DFT-PBE predicts that tetragonal NbZrCrN3 (space group I4mm) ((001)-plane biaxial strain: +0.5%) has a net spin moment of 0.0 μB per atom. DFT-PBE predicts that CaMn2PAs (space group P3m1) (at 8 GPa) has a net spin moment of 0.0 μB per atom. DFT (LDA) gives monoclinic MoSn2S6 (space group C2/m) ((001)-plane biaxial strain: -1.2%) (remark: doubtful: the run may have ended in a false, metastable or unconverged electronic or spin state) a net spin moment of 0.0 μB per atom. DFT-r2SCAN gives tetragonal LiCoNbO4 (space group P4322) a net spin moment of 0.4 μB per atom. DFT-PBE gives tetragonal BaNbMnP2 (space group I-4m2) a net spin moment of 0.4 μB per atom. PBE+U predicts that orthorhombic AgMnSnO4 (space group Pmc21) has a net spin moment of 0.0 μB per atom. SCAN predicts that rhombohedral SbInNi2O6 (space group R3) has a net spin moment of 0.0 μB per atom. BLYP predicts that tetragonal FeIr3PtNi3 (space group P-4m2) has a net spin moment of 0.5 μB per atom. DFT-PBE predicts that PrP (space group Fm-3m) has a net spin moment of 1.0 μB per atom. r²SCAN+rVV10 gives orthorhombic Hf2TiWO8 (space group Pmmm) (uniaxial strain ∥ [100]: +2.4%) a net spin moment of 0.2 μB per atom. DFT (LDA) predicts that cubic Mn3GaN (space group Pm-3m) (FM state) has a net spin moment of 0.6 μB per atom. DFT-PBEsol predicts that CaCu3Sn4O12 (space group Im-3) (on the lattice of CaCu3Ru4O12) has a net spin moment of 0.1 μB per atom. DFT-PBE gives rhombohedral PtNi4 (space group R-3m) ((0001)-plane biaxial strain: -2%) a net spin moment of 0.6 μB per atom. PBE+U gives GdCo2SiC (space group Cmcm) a net spin moment of 0.0 μB per atom. In the lab, Fe0.25Co0.25Ni0.25Pd0.25 (alloy, Fm-3m) shows a saturation moment per atom of 1.458 μB (50 K, isothermal magnetization curve). WC gives orthorhombic PdFeCoNi (space group Pmmm) a net spin moment of 1.4 μB per atom. DFT-PBEsol gives fluorite PrO2 (P = 4 GPa) a net spin moment of 0.3 μB per atom.